Computed values

crystal  symmetry  system  method  remark  V/N [Å3/atom]  measured
Al2SSe2  Imm2  -  GGA-PBEsol  -  23.6  -
silver aluminium selenide (AgAlSe2)  R-3m  -  GGA-PBEsol  -  22.7  AgAlSe2 (I-42d): volume = 23.83 Å³/atom (diffraction)
Cd2ZnSe2Te  I-4m2  -  Stillinger-Weber (force field)  -  27.8  -
Zn3Sr2BaO6  C2  -  r²SCAN  -  15.7  -
gallium nitride (GaN)  R3m  -  Tersoff (force field)  -  11.4  GaN (P63mc): volume = 11.52 Å³/atom (diffraction)
GaCu5  Cmmm  -  HSE  -  12.4  -
TaRbSCl4  C2  biaxially strained by +2% in the (010) plane  PET-OMAD-S (machine-learned potential)  -  28.0  -
In2CuAgS2Te2  C2  -  GGA-PBEsol  -  26.4  -
GaPd5  P-62m  -  GGA-PBEsol  -  14.4  -
HfScN2  P6_3/mmc  -  r2SCAN+rVV10  -  11.5  -
gamma-cesium lead triiodide  Pnma  ε_[100] = -2.4%, uniaxial  r²SCAN  -  46.2  unstrained CsPbI3 (Pnma): volume = 47.46 Å³/atom (295 K, diffraction)
β-zirconium monosilicide  -  -  GGA-PBEsol  -  17.3  volume = 17.49 Å³/atom (diffraction)
Bi2In2PdAg  F222  -  r²SCAN  -  23.6  -
HgCd5Se4Te2  P3m1  ε_[11-20] = +4.5%, uniaxial  rev-vdW-DF2  -  32.3  -
TlCdAsCl6  P312  -  DFT-LDA  -  27.2  -
Cd5MgSe4Te2  P3m1  -  GGA-PBEsol  -  29.8  -
PtTeSe  Pmn2_1  -  DFT-LDA  -  22.5  -
Al3MgO  Pm-3m  -  HSE  -  16.1  -
PdCuHf2  Fm-3m  -  HISS  -  17.8  -
RhNaCl6  R-3  -  SevenNet-0 (machine-learned potential)  doubtful: it relaxed to a cell whose proportions differ from the given one's by over 8%  26.4  -
CoSi  Immm  -  r²SCAN  -  11.5  -
PdAg2Cu  I4/mmm  -  TM  -  14.9  -
Cd3MgSe3Te  P3m1  -  r²SCAN  -  29.8  -
L10 MnPt  -  ε_[001] = -0.8%, uniaxial  GGA-PBEsol  -  13.9  unstrained MnPt (P4/mmm): volume = 13.79 Å³/atom (diffraction)